Calculated properties

InZnGa6 (P4/mmm); r2SCAN; electronic DOS in a window of about ±0.2 eV centered on the Fermi energy 0.318 states/eV per atom
In3Ga2As5 (R3m); r2SCAN; volume per atom 26.2 Å³ per atom
ordered Cd0.2Hg0.8Te (Imm2); PBEsol (remark: without LO-TO splitting); highest optical phonon frequency at Γ 147 cm⁻¹; vs experiment: Cd0.2Hg0.8Te (alloy, F-43m): highest zone-centre phonon = 153.7 cm⁻¹ (film, 30 K, far-infrared reflectivity)
SrMg2AuGa (I4mm); PET-OMAD-S (machine-learned potential) (remark: without LO-TO splitting); highest optical phonon frequency at Γ 252 cm⁻¹
Li2Ga2S3Se (C2), +2.25% shear strain between [001] and [010]; r2SCAN (remark: without LO-TO splitting); highest optical phonon frequency at Γ 376 cm⁻¹
TaMo8 (I4/mmm); MACE-MPA-0 (machine-learned potential); volume per atom 16.0 Å³ per atom
Al4N3P (I-42m); PBEsol; E_form -1.07 eV per atom
SrHfO3 (R-3c); r2SCAN-L; volume per atom 13.7 Å³ per atom
H6O2ICl (R3m); rVV10 (remark: doubtful: two programs disagree under rVV10); hole effective mass (harmonic mean over directions) 2.041 m_e
Sr2GeAl7 (P-4m2); PBEsol; E_form -0.22 eV per atom
Cu3Pt (R-3m); HSE06; volume per atom 13.1 Å³ per atom
HgCuSTe (R3m); LDA; E_form -0.09 eV per atom